First-principles data

## monoclinic C$_{14}$H$_{8}$O$_{2}$ (P2$_{1}$/c), under 1.5 GPa pressure
HSE06+D3 results
calculated E$_{g}$^dir: 3.377 eV

## C6H4N2Se (P21/c)
DD-RSH-CAM results
calculated E$_{g}$^dir: 5.892 eV

## zinc-blende cadmium sulphide
optB88-vdW results
calculated E$_{g}$^dir: 0.884 eV
experimental value: band gap = 2.42 eV (sphalerite, 298 K)

## tetragonal BaCu$_{2}$O$_{2}$ (I4$_{1}$/amd), +3% [001] uniaxial strain
AM05 results
calculated E$_{g}$^dir: 1.609 eV

## orthorhombic HfO$_{3}$ (Cmcm)
HSE06+D3(BJ) results
calculated E$_{g}$^dir: 5.534 eV
median of the energy distribution of optical transitions: 11.97 eV

## CsKSnF6 (P312)
HSE06 results
calculated E$_{g}$^dir: 7.781 eV

## orthorhombic Hg$_{3}$ZnSe$_{4}$ (Amm2), under biaxial strain of +1.5% in the (100) plane, other dimensions fixed
HSE06 results
calculated E$_{g}$^dir: 0.201 eV

## triclinic pentacene (P-1), under 1 GPa pressure
rVV10 results
remark: doubtful: the cell isn't fully relaxed
calculated E$_{g}$^dir: 0.427 eV
experimental value: C22H14 (P-1) at ambient pressure: optical gap = 1.84 eV (single crystal, 20 K, transmission EELS)

## hexagonal LiAgC$_{2}$ (P-6m2)
HSE06 results
calculated E$_{g}$^dir: 3.185 eV

## MgLa2SiO6 (R-3)
PBEsol0 results
calculated E$_{g}$^dir: 6.449 eV

## rhombohedral CuInSn$_{2}$O$_{6}$ (R3), -4.5% [0001] uniaxial strain
HSE06 results
remark: doubtful
calculated E$_{g}$^dir: 0.449 eV

## monoclinic ZrMoWO$_{8}$ (Cm), under 12 GPa pressure
evGW@r2SCAN results
calculated E$_{g}$^dir: 5.415 eV